## awaruite (FeNi$_{3}$)
DFT (PBEsol) results
lattice parameter a: 3.489 Å
measured: a = 3.54 Å (L1_2)

## Si2 Th3 in P4/mbm
vdW-DF-cx results
lattice parameter a: 7.791 Å
unit-cell edge length c: 4.117 Å
measured: a = 7.835, c = 4.154 Å (diffraction)

## Pd2In3 in P-3m1
vdW-DF-cx results
lattice parameter a: 4.530 Å
unit-cell edge length c: 5.550 Å
measured: a = 4.52, c = 5.49 Å (D5_13)

## portlandite (Ca(OH)$_{2}$)
DFT (LDA) results
lattice parameter a: 3.498 Å
unit-cell edge length c: 4.617 Å
measured: a = 3.58 Å (given as in-layer Ca-Ca distance)